Simulation summary

| Formula | Space group | System | Theory | Calculated band gap [eV] | experimental value |
|---|---|---|---|---|---|
| tetragonal zirconium(IV) oxide (ZrO2) | #137 | (100) surface, 3.6 Å thin film | RPBE | 3.44 | bulk ZrO2 (tetragonal, P42/nmc): band gap 5.8 eV |
| tetragonal ordered Mg0.5Zn0.5O | #115 | - | GW (G0W0@PBE) | 3.28 | Mg0.5Zn0.5O (alloy): band gap 4.5 eV (film) |
| HgS | - | (110) film, about 12 Å thick, with Se for the outermost S | HSE06@PBE | 1.03 | - |
| trigonal ordered Cd0.5Zn0.5Se (11-20) surface | #156 | 10.3 Å thin film | HSE06@PBE | 2.39 | bulk Cd0.5Zn0.5Se (alloy, F-43m): band gap 2.1 eV (experimental value quoted from Adachi's 2009 compilation) |